Crystal & Space group & System & Theory & Remark & Result & observed \\
\hline
Ca$_2$Se$_3$Sn & P-3m1 & - & DFT (r2SCAN) & - & lowest zone-centre optic mode frequency (negative when imaginary) 47.81 1/cm; average κ$_L$ at 300 K 1.517 W/(m K); lattice contribution to the thermal conductivity normal to the c axis at 300 K 1.564 W/(m K); c-axis component of the lattice thermal conductivity tensor at 300 K 1.423 W/(m K); mean κ$_{lat}$ of the monoisotopic crystal at T = 300 K 1.531 W/(m K) & - \\
NaCuHgSnSe4 & I-4 & +1.2% biaxial strain in the (110) plane & DFT (r2SCAN) & without LO-TO splitting & highest phonon wavenumber at q = 0 (without LO–TO splitting) 223 1/cm & - \\
HgZnTe2 & I-42d & - & HISS & - & calculated E$_g$ 1.36 eV & - \\
Sn3Ge5 & P-4m2 & -0.75% biaxial strain in the (110) plane & HISS & doubtful & calculated lowest direct bandgap 0.349 eV & - \\
Ca$_2$GeSe$_4$Sn & P2/m & - & DFT-LDA & - & lowest zone-centre optic mode frequency (negative when imaginary) 41.91 1/cm & - \\
Ge$_4$Ni$_2$TiZr & P4mm & at 15 GPa & rev-vdW-DF2 & - & mean density of states in a window of roughly ±0.2 eV centred on E$_F$ 0.648 states/eV per atom & - \\
NbO & Pm-3m & uniaxially strained by -0.5% along [111] & DFT-LDA & - & average volume per atom 12.0 Å^3/atom & unstrained NbO (Pm-3m): volume = 12.44 Å³/atom (diffraction) \\
BiIn$_4$N$_3$ & P-43m & - & r2SCAN+D4 & - & mean density of states in a window of roughly ±0.4 eV centred on E$_F$ 0.414 states/eV per atom & - \\
GaSc & P2$_1$/m & - & DFT (PBEsol) & - & mean density of states in a window of roughly ±0.4 eV centred on E$_F$ 0.808 states/eV per atom & - \\
AlCa$_2$NaS$_4$ & I-42m & - & hybrid DFT (HSE06) & doubtful: it relaxed to a cell whose proportions differ from the given one's by over 8% & average volume per atom 26.7 Å^3/atom & - \\
AsGa$_2$In$_2$N$_3$ & P3m1 & - & r2SCAN+D4 & - & average volume per atom 15.9 Å^3/atom & - \\
Al$_6$AuZn$_2$ & P-62m & same cell size and shape as NiZn$_2$Al$_6$ & DFT (r2SCAN) & - & average distance from each atom to its closest neighbor 2.545 Å; average distance from the Au site to its 9 nearest neighbors 2.604 Å & - \\
Sr2TaNbO7 & Cm & -1.5% biaxial strain in the (001) plane & DFT (r2SCAN) & without LO-TO splitting & highest phonon wavenumber at q = 0 (without LO–TO splitting) 884 1/cm & - \\
LiSb$_4$Y$_2$ & P-4m2 & - & optPBE-vdW & - & average volume per atom 26.2 Å^3/atom & - \\
alpha-O & C2/m & at 6 GPa & r2SCAN+D3(BJ) & - & maximum site-projected spin moment 0.658 μB & - \\
Ti2Rh2BiAs & P-4m2 & - & DFT (PBEsol) & - & E$_f$ -0.68 eV per atom & - \\
Ca$_2$S$_3$Sr & P-3m1 & - & DFT (PBEsol) & - & m$_e$* 0.40 m_0 & - \\
Cs$_2$FH$_2$I$_3$ & Fmm2 & - & optB88-vdW & - & m$_e$* 0.34 m_0 & - \\
Ti2PdPtZn2In2 & P-4m2 & - & HISS & without LO-TO splitting & highest phonon wavenumber at q = 0 (without LO–TO splitting) 248 1/cm & - \\
CoGaSn & F-43m & - & DFT-LDA & without LO-TO splitting & highest phonon wavenumber at q = 0 (without LO–TO splitting) 218 1/cm & - \\
Cd2Zn3S2Se3 & Imm2 & +0.5% biaxial strain in the (001) plane & Stillinger-Weber (force field) & - & strain-induced change in total energy 0.385 meV atom⁻¹; ⟨σ$_∥$⟩ (tension positive) 0.531 GPa & - \\
Cs2AuBr & #160 & - & hybrid DFT (HSE06) & - & ρ 4.483 g/cm^3; average distance from each atom to its closest neighbor 3.687 Å; a-axis lattice constant 5.089 Å; unit-cell parameter c 26.88 Å; average distance from the Br site to its 6 nearest neighbors 3.685 Å & - \\
AuBiCa$_2$ & Fm-3m & -2.25% equibiaxial strain in (001) & DFT (r2SCAN) & - & lowest zone-centre optic mode frequency (negative when imaginary) 33.94 1/cm & - \\
B$_6$Ge & R-3m & - & hybrid DFT (HSE06) & - & calculated E$_g$ 0.00 eV & - \\